r2SCAN+U run on pyrophanite (MnTiO3) (space group R-3) finished: gap slope with pressure = -21.9 meV/GPa, computed gap slope with log volume = 3.80 eV, computed least direct gap slope with log volume = 3.71 eV, log moment slope with log volume = 0.13, hydrostatic bulk modulus = 174 GPa [measured: bulk modulus 170 GPa]
DFT-r2SCAN run on Sc4SiN2S (space group P-6m2) finished: electrons per atom (filled shells, S 3p) = 4.8, band centre from the Fermi level (filled shells, S 3p) = -4.85 eV
DFT-r2SCAN run on VCo3Pt12 (space group P4/mmm) finished: computed band gap = 0.0 eV
r2SCAN+rVV10 shifted to the HSE06 gap run on W2MoS6 (space group P-6m2) finished: refractive index at long wavelengths = 3.30, electronic permittivity = 10.9, refractive index at 589 nm = 3.98, birefringence at long wavelengths = 0.749, birefringence at 589 nm = 1.444, onset of direct absorption at 1 per μm = 2.14 eV
DFT-r2SCAN run on La3Au4Ga2 (space group No. 12) finished: interband ε2 (0.5 eV) = 63, interband ε2 (0.75 eV) = 52, interband ε2 (1 eV) = 39, interband ε2 (1.25 eV) = 29, interband ε2 (1.5 eV) = 22, interband ε2 (2 eV) = 14
r2SCAN shifted to the HSE06 gap run on ZrGeF6 (space group No. 225) finished: onset of direct absorption at 10 per μm = 6.29 eV, direct absorption at 589 nm = 0.00 per μm, efficiency of an ideal solar cell 0.5 μm thick by direct absorption = 0.0 %
DFT-r2SCAN run on LaRhTe (space group No. 156) finished: permittivity at 633 nm (ε1) = 3.0, permittivity at 633 nm (ε2) = 15
DFT-r2SCAN run on Y2Fe3Rh2B4 (space group No. 69) finished: nearest neighbours (Fe–B) = 1.99 Å, nearest neighbours (Rh–B) = 2.22 Å, nearest neighbours (Y–B) = 2.76 Å